Calculated properties

compound & space group & system & functional & result & experiment \\
\hline
Co$_{2}$Ir & C2/c, No. 15 & - & GGA-PBEsol & density of states within about 0.2 eV of the Fermi energy 1.327 states/eV per atom; spin polarization near the Fermi level 1.17 %; largest on-site spin moment 1.576 μB & - \\
CsNbWO6 & Imma & - & HSE06@PBE & computed E$_{g}$ 4.50 eV & CsNbWO6 (alloy, Fd-3m): band gap = 3.5 eV (diffuse reflectance) \\
Ge$_{4}$SnC$_{3}$ & P3m1, No. 156 & - & DFT-LDA & ΔH$_{f}$ 0.71 eV atom⁻¹ & - \\
Cd$_{3}$Y & Fm-3m, No. 225 & pressurized to 3 GPa & GGA-PBEsol & mean atomic volume 21.1 Å3/atom & Cd3Y (Fm-3m) at ambient pressure: volume = 25.45 Å³/atom (diffraction) \\